Computed values

We ran DFT-PBEsol on Li2GeN2 in I4/mmm and found that its atomic volume is 14.4 Å³/atom.
We ran PET-OMAD-S (machine-learned potential) on TiTaCu2 in P-6m2 (remark: without LO-TO splitting) and found that its highest optical phonon frequency at Γ is 234 cm^-1.
We ran DFT-r2SCAN on PdCu2Sn in P-6m2 and found that its atomic volume is 16.7 Å³/atom.
When BeZnS2 in P-4m2 is calculated with DFT-PBEsol, the lattice constant a is 3.584 Å, the c-axis lattice parameter is 5.152 Å, the D_calc is 3.475 g/cm3, the mean nearest-neighbour distance is 2.168 Å, the shortest Be nearest-neighbour distance is 2.126 Å and the d_max from Be to its first coordination shell is 2.126 Å.
We ran RPBE on ordered Ge0.25Si0.75 in Fmm2 (+2% [100] uniaxial strain, lateral dimensions fixed) and found that its E(ε) − E(0) is 4.374 meV/atom and its uniaxial stress σ (positive in tension) is 3.035 GPa.
When hexagonal magnesium diboride (uniaxial strain ε = -1% along [11-20]) is calculated with DFT-r2SCAN, the atomic volume is 9.5 Å³/atom. Experiment gives unstrained MgB2 (P6/mmm) a volume of 9.68 Å³/atom (diffraction).
When Zr2CN in R3m is calculated with BLYP, the E_form is -1.07 eV atom⁻¹.
When ordered Cd0.5Zn0.5S in P3m1 is calculated with DFT-PBE, the Voigt–Reuss–Hill shear modulus is 22.87 GPa, the modulus of elasticity (Hill average) is 60.84 GPa, the C11 is 88.11 GPa, the C12 is 44.98 GPa and the C13 is 39.32 GPa.